First-principles data

hexagonal Rb1 Te1 (space group P-62m)
functional: r2SCAN
mean electron mass: 0.30 m_e

SrCa2Ga4O9 (space group R32), on the lattice of SrCa2In4O9
functional: HSE06
calculated band gap: 2.57 eV

InAl3P3As (space group Pmm2)
functional: PET-MAD-S 1.6 (machine-learned potential)
volume: 22.3 Å³/atom

stannite Cu2ZnSiTe4 (space group I-42m), under biaxial strain of +3% in the (110) plane
functional: r2SCAN
volume: 27.7 Å³/atom

orthorhombic ordered Ge0.6Sn0.4Se0.2Te0.8 (space group Imm2), under biaxial strain of +2% in the (001) plane
functional: SOGGA
volume: 27.4 Å³/atom

cubic Kr (space group Fm-3m)
functional: r2SCAN+rVV10
volume: 43.1 Å³/atom

1T-Nb2CS2 (space group P-3m1)
functional: optB88-vdW
density of states within about 0.2 eV of the Fermi level: 0.306 states/eV per atom

trigonal La1 O6 Sb1 Sn1 (space group P312)
functional: HSE06
volume: 14.2 Å³/atom

monoclinic ordered Zn0.375Hg0.625Se0.5Te0.5 (space group Cm)
functional: r2SCAN
energy of formation: -0.36 eV/atom

tetragonal As1 Pt5 Y1 (space group P4/mmm)
functional: PET-OMat-S (machine-learned potential)
lowest optical phonon at the zone centre (negative if imaginary): 74.57 cm⁻¹

thiourea (CH4N2S) (space group Pnma), uniaxial strain ∥ [001]: -1.2%
functional: PET-MAD-S 1.6+D3(BJ) (machine-learned potential)
volume: 10.4 Å³/atom
lab value: unstrained CH4N2S (Pnma): volume 11.27 Å³/atom (diffraction)

rhombohedral Fe9 Hf2 Sc1 (space group R-3m), uniaxial strain ∥ [0001]: -4.5%
functional: PBEsol+DMFT
largest lasting moment of a d shell in the paramagnet: 1.137 μB
largest instantaneous moment of a d shell: 2.043 μB
mass enhancement of the quasiparticles: 2.205

wurtzite Si0.5Ge0.5 (space group P63mc)
functional: GFN1-xTB (tight binding)
remark: without LO-TO splitting
top optical phonon: 333 cm-1
lab value: Si0.5Ge0.5 (diamond-type random alloy, Fd-3m): highest zone-centre phonon 490 cm⁻¹ (film, 300 K, Raman scattering)

tetragonal Ga1 O2 Sb1 Se1 (space group P4mm), under biaxial strain of -1.5% in the (001) plane
functional: r2SCAN
volume: 16.2 Å³/atom

orthorhombic Be1 Cd3 S3 Te1 (space group Amm2)
functional: SCAN
energy of formation: -0.73 eV/atom

orthorhombic Mn5 Ni3 Pd1 Pt1 (space group Amm2)
functional: PET-OMat-S (machine-learned potential)
remark: without LO-TO splitting
top optical phonon: 257 cm-1

monoclinic Al1 O6 Sc1 Y2 (space group C2/m)
functional: PBEsol
hole mass (harmonic mean over directions): 1.028 m_e
shear modulus (Hill average): 76.78 GPa
Young's modulus (Hill average): 201.8 GPa
Poisson's ratio (Hill average): 0.314
longitudinal speed of sound in a polycrystal: 7.423 km/s

rhombohedral Ag3 Hg1 Se2 (space group R32)
functional: r2SCAN
volume: 22.6 Å³/atom

orthorhombic C2 N2 Te3 (space group Pnma)
functional: LDA
calculated band gap: 1.34 eV

ZrTi3B2 (space group P-1)
functional: r2SCAN
lattice constant a: 5.527 Å
lattice constant b: 5.527 Å
lattice constant c: 6.225 Å
density: 5.079 g/cm³
mean distance to the nearest neighbour: 2.189 Å
shortest distance from Zr to its first shell of neighbours: 2.475 Å

Ta3Sb (space group Pm-3n)
functional: PET-MAD-S 1.6 (machine-learned potential)
volume: 18.3 Å³/atom
lab value: volume 18.24 Å³/atom (diffraction)

hexagonal Au2 Bi2 In1 (space group P63/mmc), at a pressure of 4 GPa
functional: BLYP
calculated band gap: 0.00 eV

monoclinic Hf1 Pd1 Si4 Zr2 (space group Pm), uniaxial strain ∥ [100]: +2.4%
functional: r2SCAN
calculated band gap: 0.00 eV

orthorhombic Br5 Cl1 O6 Os3 (space group Fmm2), uniaxial strain ∥ [100]: +1%
functional: r2SCAN+D3(BJ)
longest distance from O to its first shell of neighbours: 1.858 Å
mean transverse strain: -0.392 %